(112̄0)-oriented WC-type vanadium mononitride surface, film thickness 5.5 Å
functional: DFT-PBE
work function: 4.1 eV
experimental value: VN (Fm-3m): work function = 3.56 eV

(112̄0)-oriented GaVC₂ surface (P3m1, no. 156), film thickness 8.4 Å
functional: DFT-PBEsol
mean distance to the nearest neighbour: 1.884 Å
distance between the film's outermost nuclei: 7.429 Å
shortest distance between two atoms: 1.400 Å

GeBi2Te4 (R-3m), sheet, 1 layer
functional: rev-vdW-DF2
ionization energy: 5.4 eV

luzonite-type InGa₃P₄
functional: HSE06@PBE
calculated band gap: 2.1 eV

rhombohedral perovskite lanthanum gallium oxide
functional: hybrid DFT (HSE06)
calculated band gap: 5.5 eV
experimental value: LaGaO3 (Pnma): band gap = 4.4 eV

Ca₃La₃Pb₂ (R3̄m, no. 166)
functional: DFT-PBEsol
density of states within about 0.4 eV of the Fermi level: 0.859 states/eV per atom

rutile stannic oxide (P4₂/mnm, no. 136)
functional: CHGNet 0.3.0 (machine-learned potential)
volume: 13 Å³/atom
experimental value: volume = 11.91 Å³/atom (diffraction)

AuInSe2 (R3m)
functional: DFT-PBE
density of states within about 0.4 eV of the Fermi level: 0.219 states/eV per atom